How well do first-principles methods describe H6Si2O (P212121)?

Volume
- measured: 13.08 Å³/atom (diffraction)
- calculated, r²SCAN+rVV10: 11.75 Å³/atom